We ran r2SCAN+rVV10, Reuss's bound, as under hydrostatic pressure on bismuthinite (Bi₂S₃) in Pnma and found that its bulk modulus is 34 GPa. As measured, it has a bulk modulus of 36.6 GPa (pressure-volume equation of state).
We ran vdW-DF3-opt2 on B2 CsBr and found that its bulk modulus is 18 GPa. Experimentally, it has a bulk modulus of 15.93 GPa (cesium chloride, single crystal, from stiffness constants).